First-principles data

DFT-HSE06 gives AgCuZnGeTe₄ [I-4] a density of states N(E) averaged over approximately EF ± 0.4 eV of 0.040 states/eV per atom.

N12 gives a neutral Fe-on-S antisite (Fe_S) in alpha-FeSO₄ (simulation box of 36 atoms) (remark: doubtful: the moment doesn't fit the electron count, so bands are partly filled on this k-mesh) a net spin magnetic moment per cell of 21.76 μB and a maximum local spin moment of 3.672 μB.

DFT-HSE06 gives a free-standing 2D crystal of InSiS₃ an average electron effective mass of 0.27 m0.

DFT-HSE06 predicts that Cd₃Zn₂Se₅ [Cm] has a mean atomic volume of 27 Å^3/atom.

DFT (LDA) gives Zr₃AlC₂ MAX phase a density of states N(E) averaged over approximately EF ± 0.4 eV of 0.315 states/eV per atom.

PBEsol+SOC gives Na₃Ce₂C₄O₁₂F [P6₃/mmc] a maximum local spin moment of 0.896 μB and a maximum on-site orbital magnetic moment (absolute value) of 1.072 μB.

optB88-vdW gives Bi substituting for Sb (site 2 of 2) in In2PSb [P1] (1 in 9) (remark: doubtful: it includes the strain energy of another functional's geometry) an energy of substitution of 0.3 eV.

MGGAC gives a Zr₂Co₂Sn(100) slab [P4/mbm] (t_film = 10.6 Å) a density of states N(E) averaged over approximately EF ± 0.2 eV of 0.679 states/eV per atom.

DFT-HSE06 predicts that Cu substituting for Ta in α-Ta2C [P-3m1] (1 in 18) has a density of states N(E) averaged over approximately EF ± 0.4 eV of 0.204 states/eV per atom.

DFT-PBEsol gives the (110) surface of CsRb4Br5 [I4/mmm] (3.5 Å film) a surface energy σ of 0.1 J m-2.

DFT-HSE06 predicts that Ca replacing Zr (Ca_Zr) in polar orthorhombic ZrO₂ (dopant: Ca, 25%) has a calculated maximum gap around the Fermi energy of 2.975 eV, a calculated E_LUMO − E_HOMO of 0.237 eV, a net spin magnetic moment per cell of 2 μB and a maximum local spin moment of 0.667 μB. Experimentally, undoped ZrO2 (P21/c) has a band gap of 5.5 eV.

DFT-HSE06 predicts that a LuAgTe₂(10-10) slab [P-3m1] (t_film = 11.1 Å) has a calculated minimum direct band gap of 1.452 eV.